compound  symmetry  case  method  remark  result  experiment
monoclinic CdSn2O3  P2_1/m, no. 11  -  r2SCAN+rVV10  doubtful: two programs disagree under rev-vdW-DF2  a 6.101 Å; conventional unit-cell parameter β 97.53 deg  -
monoclinic NiZr2HfSi4  Pm, no. 6  under biaxial strain of -2.25% in the (010) plane  r2SCAN  -  a 4.973 Å; lattice constant b 3.820 Å; c 6.912 Å; ρ_calc 6.818 g/cm^3; average nearest-neighbour interatomic distance 2.471 Å; d_min(Si–first shell) 2.265 Å  -
trigonal MoTiNbS6  P3m1, no. 156  -  r2SCAN+D3(BJ)  -  a 3.276 Å; c 18.08 Å; ρ_calc 4.240 g/cm^3; average nearest-neighbour interatomic distance 2.433 Å; d_min(Ti–first shell) 2.417 Å; distance from titanium to the furthest atom in its first coordination sphere 2.418 Å  -
monoclinic Zn4HgS2Te3  Cm, no. 8  under biaxial strain of -1.5% in the (001) plane  HSE06  -  a 13.69 Å; lattice constant b 4.152 Å; c 10.29 Å; ρ_calc 5.850 g/cm^3; average nearest-neighbour interatomic distance 2.449 Å; d_min(Te–first shell) 2.618 Å  -
monoclinic V2CrCsO7  P2/c, no. 13  -  PBE+U  -  a 9.039 Å; lattice constant b 4.985 Å; c 7.003 Å; conventional unit-cell parameter β 100.3 deg  -
tetragonal GaFeO4  I4_1md, no. 109  under biaxial strain of +1.6% in the (001) plane  r2SCAN  -  a 6.366 Å; c 5.736 Å; ρ_calc 5.416 g/cm^3; average nearest-neighbour interatomic distance 1.836 Å; d_min(Ga–first shell) 1.951 Å; distance from gallium to the furthest atom in its first coordination sphere 1.958 Å  -
monoclinic Cr3Sn2Se8  C2/m, no. 12  -  PBEsol  -  a 13.49 Å; lattice constant b 7.409 Å; c 6.262 Å; ρ_calc 5.742 g/cm^3; average nearest-neighbour interatomic distance 2.521 Å; conventional unit-cell parameter β 108.6 deg  -
delafossite CuYO2  R-3m, no. 166  -  HSE06  -  a 3.522 Å; c 17.12 Å; ρ_calc 4.997 g/cm^3; average nearest-neighbour interatomic distance 1.938 Å; d_min(Y–first shell) 2.278 Å; distance from yttrium to the furthest atom in its first coordination sphere 2.278 Å  a = 3.53, c = 17.13 Å (3-layer polytype, powder)
InGaP2  P3m1  -  r2SCAN  -  a 4.000 Å; c 6.621 Å; ρ_calc 4.461 g/cm^3; average nearest-neighbour interatomic distance 2.413 Å; d_min(In–first shell) 2.501 Å; distance from indium to the furthest atom in its first coordination sphere 2.557 Å  -
tetragonal Cu3Pd4Ge  I4/mmm, no. 139  under biaxial strain of +1.2% in the (001) plane  r2SCAN  -  a 4.375 Å; c 11.41 Å; ρ_calc 10.48 g/cm^3; average nearest-neighbour interatomic distance 2.600 Å; d_min(Ge–first shell) 2.604 Å; distance from germanium to the furthest atom in its first coordination sphere 3.094 Å  -
orthorhombic Ga2NiBa  Cmcm, no. 63  -  r2SCAN  -  a 4.093 Å; lattice constant b 12.06 Å; c 7.106 Å; ρ_calc 6.353 g/cm^3; average nearest-neighbour interatomic distance 2.641 Å; d_min(Ni–first shell) 2.456 Å  -
tetragonal Al4Zn3La2Mg  P-4m2, no. 115  -  r2SCAN  -  a 4.342 Å; c 11.03 Å; ρ_calc 4.840 g/cm^3; average nearest-neighbour interatomic distance 2.719 Å  -